[r²SCAN] CaO (calcium oxide) in P6_3/mmc: mean atomic volume = 14 Å³/atom [observed: CaO (Fm-3m): volume 13.91 Å³/atom (diffraction)]